Simulation summary

Q: What does LDA give for Ir4MgZnAl2 (I4/mmm) (remark: doubtful: it includes the strain energy of another functional's geometry)?
A: The ΔE<sub>f</sub> is -0.60 eV atom⁻¹.

Task: estimate the r2SCAN+rVV10 result for CO (Fm-3m).
Answer: bulk modulus B<sub>0</sub> 191 GPa
In experiments on CO (P63/mmc), the bulk modulus is 1.338 GPa (single crystal, 67.6 K, adiabatic).

Task: estimate the PBEsol result for Sc<sub>3</sub>C (R-3c).
Answer: electronic density of states near the Fermi level (within about 0.2 eV) 1.374 states/eV per atom

Q: What does PET-OMat-S (machine-learned potential) give for NaLi<sub>2</sub>AcSb<sub>2</sub> (P-3m1) (remark: without LO-TO splitting)?
A: The top zone-centre optical mode is 319 cm-1.

Q: What does EAM (force field) give for WAu<sub>3</sub> (Pmmn) (uniaxially strained by -0.75% along [010])?
A: The volume is 17.5 Å3/atom.

Task: estimate the BLYP result for Mg<sub>2</sub>Fe<sub>3</sub>In (R-3m).
Answer: net magnetization 1.10 Bohr magnetons per atom

Task: estimate the r2SCAN+D3(BJ) result for MgIrF6 (R-3).
Answer: net magnetization 0.12 Bohr magnetons per atom

Task: estimate the PET-MAD-S 1.6 (machine-learned potential) result for Y2ScAlN4 (Pmmm).
Answer: volume 12.6 Å3/atom

Task: estimate the PBEsol result for VNb<sub>2</sub>Si<sub>2</sub>C<sub>5</sub> (P3m1).
Answer: ΔE<sub>f</sub> 0.11 eV atom⁻¹

Task: estimate the rVV10 result for Li<sub>2</sub>CdSi (Fm-3m).
Answer: volume 16.2 Å3/atom

Task: estimate the rev-vdW-DF2 result for NbCr2Se5S (Cm) (+0.5% uniaxial strain along [010]).
Answer: net magnetization 0.55 Bohr magnetons per atom

Q: What does LDA give for CeBr<sub>3</sub> (P6<sub>3</sub>/m)?
A: The net magnetization is 0.25 Bohr magnetons per atom.

Task: estimate the r²SCAN result for KLuTe<sub>4</sub> (P4/nbm).
Answer: volume 33.6 Å3/atom

Task: estimate the vdW-DF3-opt1 result for ScPtCuZn (F-43m).
Answer: volume 15.0 Å3/atom

Q: What does r²SCAN give for NbTaTi2O8 (C222)?
A: The volume is 12.5 Å3/atom.

Q: What does HLE17 give for GePbC (I-4m2)?
A: The electronic density of states near the Fermi level (within about 0.2 eV) is 0.557 states/eV per atom.

Q: What does r²SCAN give for Na<sub>2</sub>SrMnP<sub>2</sub>O<sub>8</sub> (P-3m1)?
A: The volume is 12.1 Å3/atom.

Q: What does HSE06 give for ZrV<sub>2</sub>N (Cmmm)?
A: The theoretical E<sub>g</sub> is 0.00 eV.

Q: What does BEEF-vdW give for Fe<sub>5</sub>Pt<sub>4</sub>Ni<sub>4</sub> (I4/m) (pressurized to 8 GPa)?
A: The electronic density of states near the Fermi level (within about 0.4 eV) is 1.012 states/eV per atom, the spin polarisation near the Fermi level is -45.07 % and the max. atomic spin moment m<sub>s</sub> is 2.746 μ_B.

Task: estimate the HSE06 result for B3Al4As6Bi (Imm2).
Answer: theoretical E<sub>g</sub> 0.00 eV

Q: What does rev-vdW-DF2 give for CuSnS<sub>3</sub> (P2<sub>1</sub>/m)?
A: The electronic density of states near the Fermi level (within about 0.2 eV) is 0.343 states/eV per atom.

Task: estimate the r²SCAN result for LaDyCu<sub>2</sub>Si<sub>2</sub> (P-3m1).
Answer: spin polarisation near the Fermi level -79.49 % and max. atomic spin moment m<sub>s</sub> 4.618 μ_B

Task: estimate the RPA@r2SCAN result for MgZr<sub>3</sub>N<sub>4</sub> (I4/mmm).
Answer: ΔE<sub>f</sub> -1.70 eV atom⁻¹

Task: estimate the SevenNet-0 (machine-learned potential) result for PbZnTe<sub>2</sub> (R-3m).
Answer: C<sub>11</sub> 50.07 GPa, C<sub>12</sub> 50.77 GPa, C<sub>13</sub> 33.27 GPa, C<sub>33</sub> 62.98 GPa and C<sub>44</sub> 12.57 GPa